First-principles data

| Crystal | Symmetry | System | Method | Result | observed |
|---|---|---|---|---|---|
| aluminum orthotantalate | C2/m | - | PBE | mean atomic volume 12.1 A^3/atom | volume = 11.73 Å³/atom (diffraction) |
| CsCl-type nickel monoaluminide | - | [110], [001] shear strain component = +3% | MEAM (force field) | strain energy 4.114 meV per atom; σ_shear 3.703 GPa | - |
| ScGaB2N4 | Amm2 | -0.5% uniaxial strain along [010] | PET-MAD-S 1.6 (machine-learned potential) | mean atomic volume 9.0 A^3/atom | - |
| Cu1 O1 Te1 V1 | P4/nmm | - | PBEsol | unit-cell edge length a 3.589 Å; lattice constant c 9.418 Å; ρ 7.066 g/cm^3; ⟨d_NN⟩ 2.308 Å; shortest center-to-vertex distance in the Te coordination polyhedron 2.656 Å; first-shell Te bond distance (max.) 2.656 Å | - |
| LaLuO3 | Pnma | +3% uniaxial strain along [001] | PBEsol | unit-cell edge length a 5.924 Å; unit cell dimension b 8.253 Å; lattice constant c 5.957 Å; ρ 8.254 g/cm^3; ⟨d_NN⟩ 2.241 Å; shortest center-to-vertex distance in the Lu coordination polyhedron 2.209 Å | - |
| O5 Ti1 W1 | Pmn2₁ | uniaxial strain ε = -1% along [010] | PBE | mean atomic volume 13.4 A^3/atom | - |
| BaSrZrTiO6 | Pmm2 | +1.5% biaxial strain in the (001) plane | rSCAN | CBM effective mass 1.91 m₀ | - |
| Hf2 N7 Ti5 | C2/m | 52% unlike-species pairs, C2/m ordering | LDA (VWN) | electronic density of states near the Fermi level (within about 0.4 eV) 0.420 states/eV per atom | - |